DFT results

WTi3B6 in Amm2, #38
functional: DFT (r2SCAN)
K0: 277 GPa

Ru2SrSi2 in I4/mmm, #139, spin polarization neglected
functional: DFT (r2SCAN)
K0: 78 GPa

CoAsS in Pca2_1, #29
functional: DFT (PBE)
K0: 138 GPa

ZrNiF6 in Fm-3m, #225
functional: r2SCAN+U
K0: 93 GPa

Cs2NaBiCl6 in Fm-3m
functional: r2SCAN+rVV10
K0: 24 GPa

Gd2MnOs3 in P63/mmc
functional: DFT (r2SCAN)
K0: 169 GPa

MnCaO3 in Imma, #74
functional: r2SCAN+U
K0: 194 GPa
lab value: MnCaO3 (orthorhombic perovskite, Pnma): bulk modulus 195 GPa (300 K, synchrotron powder XRD in diamond anvil cell)

AlTiAu2 in Fm-3m, #225
functional: DFT (r2SCAN)
K0: 156 GPa